DFT-r2SCAN run on tetragonal Sr3In2O5F2 (I4/mmm) finished: Pugh's ductility index (B/G) = 3.11, speed of sound (longitudinal) = 5.37 km/s, transverse sound velocity = 2.55 km/s, mean sound velocity vm = 2.87 km/s, Debye temperature θD = 343 K, minimum phonon thermal conductivity = 0.94 W/(m·K)
r2SCAN+U run on orthorhombic calcium copper oxide Ca2Cu3O5 (Immm) finished: average QTAIM charge of Ca = 1.58 e, average QTAIM charge of Cu = 1.09 e, average QTAIM charge of O = -1.29 e
DFT-r2SCAN run on orthorhombic CuSbOSe (Pmc21) finished: formation enthalpy = -0.65 eV atom⁻¹
r2SCAN + spin-orbit coupling run on rhombohedral francium bismuth sulfide FrBiS2 (R-3m) finished: spin splitting of the valence band = 0.00 meV, spin-splitting coefficient αVB = 0.00 eV Å, conduction-band spin splitting = 0.00 meV, k-linear conduction-band spin-splitting coefficient = 0.00 eV Å
DFT-r2SCAN run on orthorhombic LaPtAu intermetallic (Pmma) finished: reflectance at a wavelength of 450 nm = 43 %, reflectance at a wavelength of 550 nm = 41 %, reflectance at a wavelength of 633 nm = 47 %, reflectance at a wavelength of 650 nm = 49 %
DFT-r2SCAN run on orthorhombic magnesium iridium boride Mg2Ir2B (Cmmm) finished: calculated band gap with SOC = 0.00 eV
DFT-r2SCAN run on orthorhombic yttrium bismuth plutonium oxide Y2BiPuO8 (Cmmm) finished: volume per atom = 15.1 Å³ per atom
DFT-r2SCAN run on hexagonal Ti3Rh2Au3 intermetallic (P-62m) finished: average interband dielectric loss factor ε″ over the 800–2500 nm band = 45
DFT-r2SCAN run on Ni2Cu (Immm) finished: Re εr at 633 nm wavelength = -14, imaginary dielectric function ε2(633 nm) = 20
r2SCAN+U run on orthorhombic barium iron oxide Ba2Fe2O5 (Imma) finished: largest local spin moment inside an integration sphere = 3.96 μB, energy of the most stable non-altermagnetic spin configuration with respect to the most stable altermagnetic one = -28 meV per magnetic atom [experiment: BaFeO2.5 (monoclinic vacancy-ordered perovskite, P21/c): ordered moment = 4.2 μB (for Fe, 300 K, neutron powder diffraction)]
DFT-r2SCAN run on TaNb2B4 (Immm) finished: unsigned quadrupole coupling constant (QCC) of Nb = 17.4 MHz, position of the highest-frequency peak in the niobium NQR spectrum = 2.87 MHz
DFT-HSE06 run on rhombohedral silver iron fluoride Ag7FeF12 (R-3) finished: calculated band gap in one spin channel = 3.34 eV
DFT-r2SCAN run on orthorhombic CaLaPtZn intermetallic (Amm2) finished: C11 = 88.6 GPa, C12 = 51.8 GPa, C13 = 50.5 GPa, C22 = 81.7 GPa, C23 = 39.9 GPa, C33 = 69.0 GPa
DFT-r2SCAN run on LaYZnAl (F-43m) finished: electronic density of states at the Fermi level N(EF) = 0.68 per eV per atom
r2SCAN+rVV10 run on CaSnSb2 (I4/mcm) finished: partial DOS of Ca 3d states at EF per eV and Ca atom = 0.10, partial DOS of Sn 5s states at EF per eV and Sn atom = 0.079, partial DOS of Sn 5p states at EF per eV and Sn atom = 0.073, partial DOS of Sb 5s states at EF per eV and Sb atom = 0.012, partial DOS of Sb 5p states at EF per eV and Sb atom = 0.26
r2SCAN+rVV10 run on orthorhombic C12H8Cl2N4Ni (Fdd2) finished: average electron effective mass = 3.70 m_e
r2SCAN+U run on monoclinic Na3Cr(PO4)2 (C2/m) finished: C11 = 180 GPa, C12 = 43.0 GPa, C13 = 50.2 GPa, C22 = 226 GPa, C23 = 44.4 GPa, C33 = 155 GPa
r2SCAN+U run on Sr3FeTa2O9 (C2/m) finished: ⟨V_Bader⟩(Sr) = 16.5 Å3, ⟨V_Bader⟩(Fe) = 8.7 Å3, ⟨V_Bader⟩(Ta) = 8.8 Å3, ⟨V_Bader⟩(O) = 13.4 Å3
r2SCAN shifted to the HSE06 gap run on tetragonal radium lead oxide Ra2PbO4 (I4/mmm) finished: ordinary refractive index at 589 nm = 2.20, n (E ∥ c, λ = 589 nm) = 2.31
DFT-r2SCAN run on Ni7Pd2As2 (P-1) finished: magnetic moment per atom = 0.00 Bohr magnetons per atom
r2SCAN+rVV10 run on orthorhombic La4AsTe3 (Cmmm) finished: bare Drude plasma energy = 3.21 eV, lowest of the three principal unscreened plasma energies = 3.09 eV, lowest plasmon energy = 10.44 eV, solar absorptivity of the opaque material = 58 %, visible light transmittance of a 10 nm film = 69 %, energy width ΔE of the hyperbolic window = 0.00 eV
DFT-r2SCAN run on SrCu8As4 (I4/m) finished: average interband dielectric loss factor ε″ over the 800–2500 nm band = 16
DFT-r2SCAN run on hexagonal Zr2Sn intermetallic (P63/mmc) finished: shear modulus G = 59.2 GPa, Young's modulus = 151 GPa, Poisson's ratio (μ) = 0.28, density = 7.54 g/cm^3, B = 113 GPa, A^U = 0.24
DFT-r2SCAN run on orthorhombic HfPt2Zn intermetallic (Pmmn) finished: unsigned quadrupole coupling constant (QCC) of Zn = 4.21 MHz, position of the highest-frequency peak in the zinc NQR spectrum = 1.16 MHz